Computed values

We ran PBEsol on BaCaHf2O6 (P4/mmm) and found that its mean atomic volume is 14 A^3/atom.
We ran r2SCAN on ordered Ba₀.₅Ca₀.₅Mg₂As₂ (Cmme) and found that its mean atomic volume is 25 A^3/atom.
We ran r2SCAN on Be₄CdS₃Te₂ (Imm2) and found that its mean atomic volume is 20 A^3/atom.
When BInNa₂O₄ (I4̄) is calculated with PBEsol+D3, the mean atomic volume is 12 A^3/atom.
When Co (Pm3̄n) is calculated with EAM (force field), the mean atomic volume is 12 A^3/atom. In the lab, Co (Fm-3m) shows a volume of 11.13 Å³/atom (diffraction).
We ran r2SCAN+rVV10 on lutetium iridium iron boride (LuIrFeB₂) (I4̄m2) and found that its mean atomic volume is 12 A^3/atom.
When nickel platinum sulfide (NiPt₃S₄) (Fmmm) is calculated with PBEsol, the mean atomic volume is 18 A^3/atom.
When tungsten vanadium tin selenide (W₂VSnSe₈) (P3m1) is calculated with rev-vdW-DF2, the mean atomic volume is 22 A^3/atom.
When 1T-S₂Ti is calculated with rev-vdW-DF2, the mean atomic volume is 19 A^3/atom. Experimentally, it has a volume of 18.96 Å³/atom (diffraction).
When cesium dysprosium oxide (CsDyO₂) (R3̄m) is calculated with r2SCAN, the mean atomic volume is 19 A^3/atom.
We ran PET-OMAD-S (machine-learned potential) on CaCu₄MgSb₄Sr₂ (C2/m) ((001) biaxial strain, ε = -1%) and found that its mean atomic volume is 22 A^3/atom.
When potassium rhodium selenide (KRhSe₂) (R3̄m) (+2% axial strain in the [0001] direction) is calculated with HSE06, the mean atomic volume is 23 A^3/atom.